Calculated properties

r2SCAN+U run on Ba3PdV4(PO4)8 (P1) finished: bulk modulus B_0 = 59 GPa
r2SCAN+U run on Li2FeW3O12 (P-1) finished: maximum on-site magnetic moment = 3.49 Bohr magnetons, μ_0M_s = 0.00 T, ferromagnetic stabilization energy relative to the lowest competing magnetic order = -6 meV per magnetic atom
r2SCAN run on Ti2ReRu5Al4 (P-3m1) finished: volume per atom = 13.8 Å³/atom
r2SCAN run on Ta2InC (R-3m) finished: theoretical energy band gap = 0.00 eV
G0W0 with spin-orbit coupling run on InAl2As3 (Pmn21) finished: theoretical energy band gap = 1.23 eV
r2SCAN run on Cs3Y2I9 (C2/c) finished: formation enthalpy = -1.74 eV atom⁻¹
r2SCAN run on Na3Y7Ge2S8(1-20) surface (P1) finished: surface energy = 0.58 J/m^2
r2SCAN run on Cu3Ga2IrO6 (P6_3/mcm) finished: formation enthalpy = -1.21 eV atom⁻¹
r2SCAN run on Hf3BN2 (Immm), neutral N vacancy (V_N), under nitrogen-rich conditions finished: formation energy E_f = 3.69 eV
r2SCAN+U+rVV10 run on Ti2VO6 (P4_2/mnm) finished: maximum on-site magnetic moment = 0.80 Bohr magnetons, μ_0M_s = 0.00 T, ferromagnetic stabilization energy relative to the lowest competing magnetic order = -2 meV per magnetic atom
r2SCANh run on beta-MgMoO4 finished: volume per atom = 13.3 Å³/atom [observed: volume = 13.23 Å³/atom (293 K, diffraction)]
r2SCAN run on TlPb3Te4 (Pm-3m) finished: volume per atom = 34.4 Å³/atom
r2SCAN+rVV10 run on alpha-Na2S2(11-20) surface (P-62m) finished: surface energy = 0.42 J/m^2
r2SCAN run on Cd2Pt2O7 (Fd-3m) finished: modulus of rigidity = 86 GPa, elastic modulus = 223 GPa
r2SCAN run on Co8Ir15Zn9 (P3m1) (remark: the magnetic order is undecided) finished: total magnetic moment per atom = 0.72 Bohr magnetons per atom
r2SCAN+rVV10 run on Cs2AgCrTe4 (Fddd) finished: maximum on-site magnetic moment = 2.58 Bohr magnetons, μ_0M_s = 0.00 T, spin polarization ratio at the Fermi energy (absolute value) = 0.00 %, ferromagnetic stabilization energy relative to the lowest competing magnetic order = -5 meV per magnetic atom
HSE06 run on Ga2GeO5 (Pbam) finished: total magnetic moment per atom = 0.00 Bohr magnetons per atom
DD-RSH-CAM run on NaSi2N3 (Cmc21) finished: theoretical energy band gap = 6.78 eV
r2SCAN run on LiCaGaAsS (R-3m) finished: total magnetic moment per atom = 0.00 Bohr magnetons per atom
r2SCAN+rVV10 run on Zr5ZnSb2 (C2) finished: volume per atom = 21.2 Å³/atom
r2SCAN run on LiNiAl2 (Fm-3m) finished: bulk modulus B_0 = 114 GPa
PBEsol run on MgPd5Te (P4/mmm) finished: volume per atom = 16.6 Å³/atom
the study of doping limits (r2SCAN, against HSE06's band edges) run on NdYSeS2 (Pnma) finished: VBM-referenced Fermi energy at the hole-doping limit = 0.08 eV, n-type Fermi-level pinning position below the conduction band edge = -1.07 eV
r2SCAN run on 1T-MnSe2 finished: bulk modulus B_0 = 23 GPa [observed: MnSe2 (Pa-3): bulk modulus = 56.1 GPa (powder, synchrotron X-ray diffraction in a diamond-anvil cell)]
r2SCAN run on full-Heusler Fe2TiSn finished: modulus of rigidity = 74 GPa, elastic modulus = 188 GPa
r2SCAN run on Ni3GaSb (P-6m2), (11-20) surface finished: H adsorption energy (r2SCAN) = -0.68 eV, E_ads of CH3 (r2SCAN) = 0.53 eV, E_ads(H) − E_ads(CH3) (r²SCAN) = -1.21 eV
HSE06 run on Cs2Mg2Se2S (I4/mmm) finished: volume per atom = 30.2 Å³/atom
RPBE run on ScHf2N3(10-12) surface (P-3m1), slab: large finished: DFT (RPBE) adsorption energy for H* = -0.40 eV
r2SCAN+U+rVV10 run on Cs2Ti2O5 (C2/m) finished: crystallographic density D_x = 4.61 g/cm^3, energy relative to competing phases = -11 meV/atom
r2SCAN run on La2BeGeO6(0001) surface (R-3) finished: surface energy = 0.89 J/m^2
PBEsol, at the ground state's structure run on La4Al6O15 (C2/c) finished: Ce(III) 5d level depth below E_C (est.) = 0.05 eV
r2SCAN run on Ni5Zn3Ga2(511) surface (Cmmm) finished: H adsorption energy (r2SCAN) = -0.62 eV, E_ads of CH3 (r2SCAN) = 0.66 eV, E_ads(H) − E_ads(CH3) (r²SCAN) = -1.28 eV